DFT results

r²SCAN, averaged at 300 K run on TlFeSe2 in C2/m, No. 12 finished: avg. m_h* = 1.39 mₑ
HSE06 run on Cs2PbF6 in P-3m1, No. 164 finished: ε_s = 8.5
r²SCAN run on Ti2GeO6 in C2/m, No. 12 finished: ΔE_f = -2.78 eV per atom
r²SCAN+rVV10 run on ThSb2 in P4/nmm finished: mean atomic volume = 29.4 Å^3/atom [experiment: volume 28.97 Å³/atom (diffraction)]